Simulation summary

formula; symmetry; case; experimental value; theory; remark; result
PtCu2; C2/m, #12; -; -; GGA-PBEsol; -; E_f -0.12 eV per atom
La2PtAl; Amm2, #38; -; -; PET-MAD-S 1.6 (machine-learned potential); -; atomic volume 27.0 Å^3/atom
CoSbS; Pmn21; on the lattice of CoAsS; -; PBEsol+DMFT; -; "largest screened d-shell local moment in the paramagnetic phase 0.034 Bohr magnetons; instantaneous d-shell moment (maximum over sites) 1.283 Bohr magnetons; effective mass enhancement 1.160"
ordered Ga0.75Al0.25N; P-43m, #215; -; Ga0.75Al0.25N (alloy, amorphous): optical gap = 4.1 eV (film, from transmission cutoff near 300 nm, UV-visible transmission); MS-B86bl; -; calculated band gap 2.37 eV
Li2LaGaO4; I-42m, #121; -; -; r²SCAN; -; E_f -2.63 eV per atom
Cs2TlGaSe6; Cm, #8; -; -; GGA-PBEsol; -; "ρ 5.222 g/cm³; mean nearest-neighbor separation 2.747 Å; length of lattice vector a 12.01 Å; b-axis lattice constant 7.557 Å; cell length c 7.205 Å; conventional unit cell angle β 99.53 °"
MgLa2SnO6; R-3; +0.8% uniaxial strain along [0001]; -; HSE; -; minimum optical phonon frequency ω_min at the Γ point (imaginary modes negative) -47.47 cm⁻¹
MgPb4TeS3Se; Cm; -; -; HSE; -; "average distance between S and its 6 nearest neighbours 2.966 Å; average distance between Te and its 6 nearest neighbours 3.106 Å"
BiSbSSe2; Cm, #8; -; -; DFT-LDA; -; mh* (harmonic average over directions) 0.596 mₑ
ordered CdS0.6Se0.4; I-4m2, #119; uniaxial [001] strain of -2%; -; Stillinger-Weber (force field); without LO-TO splitting; highest optical phonon frequency at Γ 384 cm⁻¹
CaGeSi; Imma; -; -; HSE; -; E_f -0.20 eV per atom
La3AlO; Pm-3m, #221; -; -; PET-OMAD-S (machine-learned potential); -; "Voigt–Reuss–Hill shear modulus 24.11 GPa; polycrystalline Young's modulus (Hill) 64.11 GPa; elastic tensor component C11 117.9 GPa; elastic tensor component C12 35.01 GPa; elastic tensor component C44 16.50 GPa; frequency of the highest optical mode at Γ in the computed cell 344.2 cm⁻¹"
AlBP2; P-4m2, #115; (001) in-plane biaxial strain of -1%; -; GGA-PBEsol; -; atomic volume 15.5 Å^3/atom
TaSe2; R-3m, #166; (0001) in-plane biaxial strain of +3%; unstrained TaSe2 (P63/mmc): volume = 21.67 Å³/atom (diffraction); HSE06+D3(BJ); -; atomic volume 21.7 Å^3/atom
Mg2CdSe3; Cc, #9; -; -; GGA-PBEsol; -; "length of lattice vector a 7.326 Å; b-axis lattice constant 12.69 Å; cell length c 7.337 Å; ρ 4.114 g/cm³; mean nearest-neighbor separation 2.579 Å; conventional unit cell angle β 109.6 °"
Mn2VO4; C2/m, #12; cell parameters taken from Zn2VO4; -; GGA-PBEsol; doubtful; average nearest-neighbor distance at the 4-coordinate Mn site 1.972 Å
K6Hg3O; C2/m, #12; -; -; r²SCAN; without LO-TO splitting; highest optical phonon frequency at Γ 285 cm⁻¹
Pb3Hg5S6Se2; P3m1, #156; cell parameters taken from Cd3Hg5S6Se2; -; GGA-PBEsol; without LO-TO splitting; highest optical phonon frequency at Γ 306 cm⁻¹
YH2S2Cl; P21/m, #11; -; -; BEEF-vdW; -; atomic volume 19.7 Å^3/atom
Mg2Pt6B; Fm-3m; -; -; DFT-LDA; -; atomic volume 14.2 Å^3/atom
PTaO4; Amm2, #38; -; -; RPA@r2SCAN; -; E_f -2.33 eV per atom
NbVSe5; C2, #5; -; -; HSE; -; E_f -0.50 eV per atom
CuPt-ordered Ga0.5Al0.5As; R3m, #160; -; -; HSE; -; calculated minimum direct band gap 1.778 eV
La4Pd3O8; I4/mmm; +1.6% biaxial strain in the (001) plane, other dimensions held; -; r²SCAN; without LO-TO splitting; highest optical phonon frequency at Γ 534 cm⁻¹